Simulation summary

GGA-PBE gives cubic HfNiGe in No. 216 (biaxial ε∥ = -2%, (001) plane) a volume per atom of 16 Å³/atom. GGA-PBE gives tetragonal La4MnFe3Si4 in No. 115 (remark: doubtful) a volume per atom of 21 Å³/atom. GGA-PBEsol gives cubic NiAg3 in No. 221 a volume per atom of 15 Å³/atom. GGA-PBE predicts that TiHfO4 in F-43m has a volume per atom of 28 Å³/atom. GGA-PBEsol gives tetragonal HgBa2CuO4 in No. 123 (biaxial ε∥ = -1.5%, (001) plane) a volume per atom of 17 Å³/atom. GGA-PBEsol gives monoclinic YSc6InN8 in No. 12 a volume per atom of 12 Å³/atom. GGA-PBE gives trigonal Mg3P2 in No. 164 (biaxial ε∥ = -1%, (0001) plane) (remark: doubtful: the cell isn't fully relaxed) a volume per atom of 20 Å³/atom. In the lab, unstrained Mg3P2 (Pn-3m) shows a volume of 20.75 Å³/atom (diffraction). GGA-PBE predicts that monoclinic TiVGeSi3 in No. 5 (-3.6% uniaxial deformation along [100]) has a volume per atom of 14 Å³/atom. PET-OMAD-S (machine-learned potential) predicts that monoclinic MgAl4HfN6 in No. 8 has a volume per atom of 11 Å³/atom. MACE-MPA-0 (machine-learned potential) gives monoclinic Sn2GeSiO8 in No. 5 a volume per atom of 18 Å³/atom. vdW-DF-C09 gives cubic ordered Mg0.5Cd0.5Ag in No. 225 a volume per atom of 18 Å³/atom. In the lab, it shows a volume of 18.29 Å³/atom (diffraction). PET-MAD-S 1.6 (machine-learned potential) gives Hf5Ga3 in P63/mcm (+1.2% biaxial strain in the (0001) plane) a volume per atom of 20 Å³/atom. Experiment gives unstrained Hf5Ga3 (P63/mcm) a volume of 19.48 Å³/atom (diffraction). GGA-PBEsol predicts that ilmenite-type AgBiO3 has a volume per atom of 14 Å³/atom. In experiments on it, the volume is 14.81 Å³/atom (diffraction). r2SCAN meta-GGA gives IrCu2Al in R3m (at 2.5 GPa) a volume per atom of 13 Å³/atom. rigid-ion Morse (force field) gives GeSiO4 in Cmmm (+1% biaxial strain in the (100) plane) a volume per atom of 9 Å³/atom. SevenNet-l3i5 (machine-learned potential) predicts that cubic Ru2NiAl in No. 225 (2 GPa) has a volume per atom of 13 Å³/atom. WC predicts that tetragonal BaS3 in No. 113 has a volume per atom of 24 Å³/atom. Experimentally, BaS3 (P21212) has a volume of 24.16 Å³/atom (diffraction). GGA-PBEsol predicts that tetragonal MoGeSi in No. 107 (biaxial ε∥ = -1.2%, (110) plane) has a volume per atom of 14 Å³/atom. GGA-PBE gives tetragonal ordered RbCl0.8I0.2 in No. 123 (0.5 GPa) a volume per atom of 38 Å³/atom. PET-OMat-S (machine-learned potential) predicts that tetragonal Sr4MoFe3O12 in No. 123 (+3% uniaxial deformation along [100]) has a volume per atom of 13 Å³/atom. MACE-MPA-0 (machine-learned potential) gives TaNb2VO10 in P-4 (-2.4% biaxial strain in the (001) plane) a volume per atom of 14 Å³/atom. GGA-PBE predicts that trigonal In2AlP3 in No. 164 (P-3m1 ordered phase, 17% dissimilar pairs) has a volume per atom of 20 Å³/atom. MACE-MPA-0 (machine-learned potential) predicts that Ba2LaNbO6 in Fm-3m has a volume per atom of 17 Å³/atom. Experimentally, Ba2LaNbO6 (C2/m) has a volume of 15.61 Å³/atom (300 K, diffraction). GGA-PBEsol gives K2NiF4-type Sr2SnO4 in No. 139 (biaxial ε∥ = -1.2%, (100) plane) a volume per atom of 15 Å³/atom. GGA-PBEsol gives hexagonal Pt2Si a volume per atom of 14 Å³/atom. Measurements on Pt2Si (I4/mmm) find a volume of 15.49 Å³/atom (diffraction). r2SCAN meta-GGA predicts that rhombohedral CuIn in No. 166 has a volume per atom of 18 Å³/atom. AM05 gives orthorhombic Te in No. 55 (4 GPa) a volume per atom of 30 Å³/atom. Measurements on Te (P3121) at ambient pressure find a volume of 33.94 Å³/atom (diffraction). GGA-PBE predicts that Au3NbSe3S in R3m has a volume per atom of 28 Å³/atom. GGA-PBEsol gives monoclinic In2GaAlSe6 in No. 8 a volume per atom of 24 Å³/atom. DFT-LDA predicts that tetragonal ordered Zn0.25Cd0.75Se in No. 121 has a volume per atom of 23 Å³/atom. GGA-PBE predicts that PtAuCu2Zn4 in Pmmm has a volume per atom of 14 Å³/atom. PET-OMat-S (machine-learned potential) gives monoclinic CaCoCl5 in No. 15 a volume per atom of 24 Å³/atom.